Simulation summary

compound, space group, system, functional, remark, heat of formation [eV atom⁻¹], measured
triclinic Hf₂Zr₂S₄TeSe₃, No. 1, -, DFT-LDA, -, -1.11, -
In2O3, C2/m, -, SevenNet-0 (machine-learned potential), -, -1.55, In2O3 (Ia-3): formation enthalpy -907.1 kJ/mol (298 K)
tetragonal Sc₄InN₅, No. 139, -, PET-OMAD-S (machine-learned potential), -, -1.62, -
orthorhombic Na₂Se₂S, No. 36, -, r2SCAN meta-GGA, -, -0.77, -
In3Ga2AsSb4, Cm, -, DFT (PBE), -, -0.14, -
monoclinic Na₄SiGeS₄O₂, No. 8, -, PBEsol+D3(BJ), doubtful: it includes the strain energy of another functional's geometry, -1.44, -
rock salt lanthanum arsenide, -, -, r2SCAN meta-GGA, -, -1.85, formation enthalpy -73 kcal/mol (NaCl structure)
monoclinic titanium orthosilicate (TiSiO₄), No. 5, -, DFT (PBEsol), doubtful: it includes the strain energy of another functional's geometry, -2.96, -
trigonal MoSTe, No. 156, "two-dimensional crystal, 1 layer", PET-OMAD-S (machine-learned potential), doubtful: it includes the strain energy of another functional's geometry, -0.53, -
rhombohedral In₅P₂AsSb₂, No. 160, -, r2SCAN+rVV10, doubtful: it includes the strain energy of another functional's geometry, -0.24, -
orthorhombic Cu₃BiS₃, No. 19, -, revPBE+D3(BJ), doubtful: it includes the strain energy of another functional's geometry, -0.19, "formation enthalpy -210 kJ/mol (at 298 K, by electromotive force measurements)"
Zr3CN2, P-3m1, -, DFT-LDA, doubtful: it includes the strain energy of another functional's geometry, -1.85, -
rhombohedral Zn₂PBr, No. 160, -, PBE+D2, doubtful: it includes the strain energy of another functional's geometry, -0.43, -
3R-LaCuO₂, -, -, DFT (PBEsol), -, -2.29, -
cubic Al₄SbAs₃, No. 215, -, DFT (PBE), -, -0.38, -
monoclinic In₃Se₂S, No. 8, -, PBE+D3, doubtful: it includes the strain energy of another functional's geometry, -0.55, -
rutile-type ZrO2, P42/mnm, -, DFT (PBEsol), doubtful: it includes the strain energy of another functional's geometry, -3.47, "ZrO2 (monoclinic, P21/c): formation enthalpy -1100.6 kJ/mol (298 K)"
orthorhombic PtPdGeSi, No. 26, -, revPBE, doubtful: it includes the strain energy of another functional's geometry, -0.44, -
SbAsO4, P21/m, -, SevenNet-0+D3(BJ) (machine-learned potential), -, -1.33, -
monoclinic ZrTiSe₄, No. 10, "two-dimensional crystal, 1 layer", PBE+D3(BJ), -, -1.10, -
cubic Si₄Ge₃C, No. 215, -, PET-MAD-S 1.6 (machine-learned potential), -, 0.18, -
In2Al2N3P, Cm, -, MACE-MPA-0+D3(BJ) (machine-learned potential), -, -0.56, -
rhombohedral Ga₅AlN₆, No. 146, -, PET-OMat-S (machine-learned potential), -, -0.68, -
A15 Zr3Au, Pm-3n, -, DFT (PBEsol), -, -0.39, -
tetragonal CuSnO₂, No. 99, -, PBE+D3(BJ), -, -0.82, -
W2MoSi6, C222, -, DFT (PBE), doubtful: it includes the strain energy of another functional's geometry, -0.29, -
trigonal InGaSSe, No. 156, "two-dimensional crystal, 1 layer", PBE+D3(BJ), -, -0.50, -
orthorhombic ScVSi₂, No. 31, -, DFT (PBEsol), doubtful: it includes the strain energy of another functional's geometry, -0.66, -
TiW, P21/m, -, MACE-MPA-0 (machine-learned potential), -, -0.02, -
rhombohedral HfTaSi₂, No. 166, -, PET-OMat-S (machine-learned potential), -, -0.32, -
monoclinic SbGe₂, No. 3, -, DFT (PBEsol), -, 0.18, -
LuAlO3, R3c, -, PBE+D3(BJ), doubtful: it includes the strain energy of another functional's geometry, -3.29, -